Calculated properties

Within HSE06, GeSi₇ (space group Pm, monoclinic) is found to have a theoretical energy gap of 0.89 eV. Within PET-OMat-S (machine-learned potential), LiNbO3-type nickel(II) titanate (-1% (0001) biaxial strain) is found to have a mean atomic volume of 10.3 Å^3/atom. Measurements on unstrained NiTiO3 (R-3) find a volume of 10.08 Å³/atom (diffraction). SnTiN₂Cl₂ (space group Pmm2, orthorhombic) was studied in PBE+D3(BJ) (remark: doubtful), where its directionally averaged hole effective mass (harmonic mean) equals 0.602 m_0. Within GGA-PBEsol, Sr2ZnMoO6 (space group Fm-3m) is found to have an a-axis length of 7.911 Å, a ρ_calc of 5.803 g/cm3, a mean nearest-neighbour distance of 2.099 Å, a shortest O–neighbor distance in the first coordination shell of 1.906 Å and a maximum first-shell bond length around oxygen of 2.049 Å. Within optB88-vdW, Ge4STe3 (space group Pm) is found to have a directionally averaged hole effective mass (harmonic mean) of 0.107 m_0. Within GGA-PBEsol, BaFeO3 (space group P63/mmc) is found to have a ρ_calc of 6.120 g/cm3, a mean nearest-neighbour distance of 2.068 Å, an a-axis length of 5.640 Å, a cell length c of 4.751 Å and a Fe-site bond length averaged over the 6 nearest neighbours of 1.878 Å. Experimentally, BaFeO3 (perovskite type) has a density of 6.303 g/cm³ (X-ray cell volume). calcite-type ScBO3 (space group R-3c) (+1% biaxial strain in the (11-20) plane) was studied in GGA-PBE, where its a-axis length equals 4.829 Å, its cell length c equals 15.62 Å, its ρ_calc equals 3.304 g/cm3, its mean nearest-neighbour distance equals 1.542 Å, its shortest B–neighbor distance in the first coordination shell equals 1.389 Å and its maximum first-shell bond length around boron equals 1.391 Å. Experiment gives unstrained ScBO3 (calcite type, R-3c) a = 4.759, c = 15.321 Å and a density of 3.45 g/cm³. CsCl-type RbI (space group Pm-3m) was studied in TPSS, where its mean atomic volume equals 45.4 Å^3/atom. In the lab, RbI (Fm-3m) shows a volume of 49.21 Å³/atom (diffraction). Within SevenNet-l3i5 (machine-learned potential), MnCoNiPb (space group F4̄3m, cubic) is found to have a lowest Γ-point phonon frequency excluding acoustic modes (imaginary reported as negative) of 120.6 1/cm. Within GGA-PBE, Ca₂SbVO₆ (space group I4/m, tetragonal) is found to have a density of states within about 0.2 eV of the Fermi energy of 0.468 states/eV per atom, a spin polarisation near the Fermi level of 99.91 % and a largest on-site spin moment of 1.781 μB. Within GGA-PBEsol, cubic antiperovskite Sr₃PbO is found to have a bulk modulus of 46 GPa. Within MACE-MPA-0 (machine-learned potential), YScTa₂O₈ (space group I4̄, tetragonal) is found to have a C11 of 218.8 GPa, a C12 of 162.5 GPa, a C13 of 69.98 GPa, a C33 of 200.3 GPa and a C44 of -1.67 GPa. rutile (titania) was studied in GGA-PBE, where its bulk modulus equals 211 GPa. Experiment gives TiO2 (P42/mnm) a bulk modulus of 216 GPa (rutile, isothermal). Within optB88-vdW, PbTiO3 (space group Pm-3m) (on the lattice of PbZrO3) is found to have a shear modulus (VRH average) of 53.06 GPa, a Young's modulus E in the Hill approximation of 130.4 GPa, a C11 of 119.0 GPa, a C12 of 60.71 GPa and a C44 of 79.15 GPa. Measurements on unstrained PbTiO3 (P4mm) find a Young's modulus of 81 GPa (298 K). Measurements on unstrained PbTiO3 (cubic paraelectric, Pm-3m) find a C11 of 234 GPa (783 K) and a C44 of 62 GPa (783 K). Within LDA, VSn2NbSe8 (space group P2/m) is found to have a density of states within about 0.4 eV of the Fermi energy of 0.425 states/eV per atom, a spin polarisation near the Fermi level of 35.85 % and a largest on-site spin moment of 1.456 μB. scandium phosphide (ScP) (space group P6₃/mmc, hexagonal) was studied in LDA, where its theoretical energy gap equals 0.00 eV. Experimentally, ScP (Fm-3m) has a band gap of 1.1 eV (p to d gap). Bi₂FeGaO₆ (space group R3, rhombohedral) was studied in MACE-MPA-0 (machine-learned potential), where its mean atomic volume equals 12.9 Å^3/atom. SiO2 (space group P41212) (at 4 GPa) was studied in PBE+D3(BJ), where its relative enthalpy ΔH vs. the P63/mmc polymorph equals -139.2 meV atom⁻¹. MoVS₂Te₂ (space group P3m1, trigonal) (under uniaxial strain of +0.75% in the [11̄00] direction) was studied in PBE+D3(BJ), where its mean atomic volume equals 20.5 Å^3/atom. SrCaF₄ (space group R3̄m, rhombohedral) was studied in GGA-PBEsol, where its mean atomic volume equals 14.6 Å^3/atom. Within r²SCAN, TaNbP₂ (space group Imm2, orthorhombic) (+0.5% (001) biaxial strain) is found to have a maximum first-shell bond length around niobium of 2.548 Å and an out-of-plane strain normal to (001) of -0.393 %. SiWO₅ (space group I4mm, tetragonal) was studied in GGA-PBEsol (remark: doubtful), where its conduction-band effective mass equals 1.08 m_0. chromium disulfide (CrS₂) (space group Fd3̄m, cubic) (FM spin arrangement) was studied in GGA-PBEsol, where its a-axis length equals 9.299 Å, its ρ_calc equals 3.837 g/cm3 and its mean nearest-neighbour distance equals 2.319 Å. Ru2Rh3Co3 (space group P3m1) (+3% biaxial strain in the (0001) plane) was studied in GGA-PBE, where its density of states within about 0.2 eV of the Fermi energy equals 1.266 states/eV per atom, its spin polarisation near the Fermi level equals -25.02 % and its largest on-site spin moment equals 1.910 μB. Within GW (G0W0 from PBE), hafnia (HfO₂) (space group Pca2₁, orthorhombic) is found to have a theoretical energy gap of 6.02 eV. When HfO2 (phase not stated) is measured, the band gap is 5.5 eV. Within CHGNet 0.3.0 (machine-learned potential), pyrochlore cadmium pyrotantalate (-3% (001) biaxial strain) is found to have an E(ε) − E(0) of 18.79 meV atom⁻¹ and a mean in-plane stress (negative in compression) of -7.764 GPa. Within r²SCAN, praseodymium mononitride (PrN) (space group Fm3̄m, cubic) (-0.5% (001) biaxial strain) is found to have a mean atomic volume of 16.2 Å^3/atom. In the lab, unstrained PrN (Fm-3m) shows a volume of 17.12 Å³/atom (diffraction). Sn₂SiGeO₈ (space group Pmmm, orthorhombic) (+1% (001) biaxial strain) was studied in GGA-PBEsol, where its mean atomic volume equals 10.7 Å^3/atom. Within GGA-PBE, Cs₂NaCoF₆ (space group Fm3̄m, cubic) (under uniaxial strain of -1% in the [111] direction) is found to have a magnetic moment of 0.40 μB per atom. Within GGA-PBEsol, Pb₂HfTiO₆ (space group P4mm, tetragonal) is found to have a formation energy of -2.46 eV/atom. Within GGA-PBE, RbTe2O6 (space group Fd-3m) is found to have a bulk modulus of 100 GPa. HfZrI₄Cl₄ (space group P2, monoclinic) was studied in PBE+D3(BJ), where its ρ_calc equals 4.450 g/cm3, its mean nearest-neighbour distance equals 2.561 Å, its a-axis length equals 6.534 Å, its lattice parameter b equals 8.074 Å, its cell length c equals 6.613 Å and its ∠(a, c) of the conventional cell equals 100.6 °.